Simulation summary

WRh₃ (No. 194)
functional: rev-vdW-DF2
DOS within ~0.2 eV of EF: 0.762 states/eV per atom

CaAsS3 (R-3)
functional: SG4
relative permittivity εr (electronic contribution, averaged over directions): 4.912
directionally averaged long-wavelength refractive index: 2.216
birefringence (ne − no): -0.314

Ag2CuSn (Pmmm)
functional: HSE06
remark: doubtful: it relaxed to a cell whose proportions differ from the given one's by over 8%
computed band gap: 0.00 eV

Hf2ZrSSe5 (Cm), +2% biaxial strain in the (001) plane, other dimensions held
functional: MACE-MPA-0+D3(BJ) (machine-learned potential)
remark: without LO-TO splitting
top zone-centre optical mode: 276 cm^-1

CsICl₂ (No. 194)
functional: GGA-PBEsol
cell volume per atom: 51.5 Å3/atom
expt.: CsICl2 (R-3m): volume 35.27 Å³/atom (diffraction)

MgY₂Cu (No. 65)
functional: WC
DOS within ~0.4 eV of EF: 0.957 states/eV per atom

In4Al3As2Sb5 (R3m), +3% uniaxial strain along [0001]
functional: HSE06
computed band gap: 0.00 eV

YSc5AlN7 (R3m)
functional: MACE-MPA-0 (machine-learned potential)
lowest optical-branch frequency at the BZ center (negative for an imaginary mode): 85.18 cm^-1

SrZn₄ (No. 139)
functional: HSE12
DOS within ~0.2 eV of EF: 0.302 states/eV per atom

chalcopyrite CuBSe₂, -4.5% biaxial strain in the (100) plane
functional: vdW-DF-cx
cell volume per atom: 16.6 Å3/atom

PtAgGa6 (P-6m2)
functional: HSE12s+SOC
computed band gap: 0.00 eV

RuZn6 (Fm-3m)
functional: vdW-DF-cx
cell volume per atom: 14.7 Å3/atom

B3N2P (C222), at 6 GPa
functional: GFN1-xTB (tight binding)
cell volume per atom: 7.7 Å3/atom

Sn₃Ge₂Pb (No. 119)
functional: HSE06
computed band gap: 0.00 eV

HgCu₄ (No. 87), +1% uniaxial strain along [110]
functional: r²SCAN
cell volume per atom: 13.3 Å3/atom

CaAg₂Ge₂ (No. 139), +2% uniaxial strain along [110]
functional: GGA-PBEsol
DOS within ~0.2 eV of EF: 0.290 states/eV per atom
strain energy: 1.263 meV atom⁻¹
axial stress under uniaxial loading (tensile positive): 1.015 GPa

ordered Mg₀.₈Cd₀.₂O (No. 87)
functional: r²SCAN
ΔHf: -2.61 eV per atom

Sr₂HfS₄ (No. 55)
functional: GGA-PBEsol
polycrystalline shear wave velocity: 2.566 km/s
θD^el: 294.4 K

AlBiS₂ (No. 15)
functional: GGA-PBEsol
ΔHf: -0.82 eV per atom

Pd2Ag2Zn (I4/mmm)
functional: r²SCAN
lowest optical-branch frequency at the BZ center (negative for an imaginary mode): 84.73 cm^-1

In₃Ga₃SSe₅ (No. 8), +1.5% biaxial strain in the (001) plane
functional: rVV10
remark: without LO-TO splitting
top zone-centre optical mode: 290 cm^-1

CsCdP (No. 129)
functional: mBJ
electron band mass: 0.31 m_0

MgCd₂SSe₂ (No. 36)
functional: SOGGA11
directionally averaged hole effective mass (harmonic mean): 0.603 m_0

MgYCo₄ (No. 216)
functional: HSE12s
DOS within ~0.2 eV of EF: 0.499 states/eV per atom
DOS spin polarization near EF: -9.79 %
maximum spin magnetic moment on a single atom: 2.261 Bohr magnetons
expt.: ordered moment 1 μB (for Co, spontaneous magnetization per Co atom)